Calculated properties

With PET-OMAD-S (machine-learned potential), we obtain for ordered CoGe0.25Si0.75 [R3] (pressure: 1.5 GPa) a lowest ω_opt(Γ) (< 0 if imaginary) of 175.4 cm-1. With PET-OMat-S (machine-learned potential), we obtain for strontium zirconium palladium arsenide (SrZrPd2As2) [R3m] a lowest ω_opt(Γ) (< 0 if imaginary) of 43.79 cm-1. With MACE-MPA-0 (machine-learned potential), we obtain for CdSnO3 [R32] (-1.5% biaxial strain in the (0001) plane) a lowest ω_opt(Γ) (< 0 if imaginary) of 80.51 cm-1. With PBE, we obtain for wurtzite GaP [P63mc] a lowest ω_opt(Γ) (< 0 if imaginary) of 74.75 cm-1. With PBE, we obtain for an atomically thin sheet of nickel chloride (NiCl2) a lowest ω_opt(Γ) (< 0 if imaginary) of 160.0 cm-1. Measurements on WS2 (P63/mmc) find a refractive index of 2.44 (layered, uniaxial, at 1550 nm, along c, spectroscopic ellipsometry). Measurements on WS2 (3R, R3m) find an electronic permittivity of 6.8 (along c, 77 K, derived from reflectance at 0.83 um, liquid-nitrogen temperature). With PBE+D3(BJ), we obtain for tungsten sulfide (WS2) [P63/mmc] a lowest ω_opt(Γ) (< 0 if imaginary) of 30.17 cm-1, an average high-frequency dielectric constant of 11.61 and a directionally averaged long-wavelength refractive index of 3.407. With PBEsol, we obtain for a sheet of HfSTe (-1.2% biaxial strain in its plane) a lowest ω_opt(Γ) (< 0 if imaginary) of 90.04 cm-1. With rSCAN, we obtain for cubic SrHfO3 [Pm-3m] (at 2 GPa) a lowest ω_opt(Γ) (< 0 if imaginary) of 48.25 cm-1. Calculations on In2AlP3 [I-4m2] (on the lattice of In2AlAs3) with PBE yield a lowest ω_opt(Γ) (< 0 if imaginary) of 68.03 cm-1. With MACE-MPA-0 (machine-learned potential), we obtain for ordered Si0.5Ge0.5 [P-6m2] a lowest ω_opt(Γ) (< 0 if imaginary) of 92.76 cm-1. Calculations on 4H-Cu (+1.5% axial strain along [11-20] at fixed cross-section) with EAM (force field) yield a lowest ω_opt(Γ) (< 0 if imaginary) of 74.76 cm-1. Calculations on chromium niobium nitride (CrNb2N3) [I4/mmm] with MACE-MPA-0 (machine-learned potential) (remark: not the ground state) yield a lowest ω_opt(Γ) (< 0 if imaginary) of 46.84 cm-1. With MACE-MPA-0 (machine-learned potential), we obtain for lutetium indium gallium oxide (LuInGa2O6) [R3] a lowest ω_opt(Γ) (< 0 if imaginary) of 125.3 cm-1. Calculations on ordered Ta0.5Nb0.5C [P-6m2] with SevenNet-0 (machine-learned potential) yield a lowest ω_opt(Γ) (< 0 if imaginary) of 146.3 cm-1. Calculations on intermetallic PtCuAl2 [P2/m] with MACE-MPA-0 (machine-learned potential) yield a lowest ω_opt(Γ) (< 0 if imaginary) of 77.28 cm-1. Calculations on Be1 Cd2 Se1 Te2 [P3m1] with PBE yield a lowest ω_opt(Γ) (< 0 if imaginary) of 28.13 cm-1.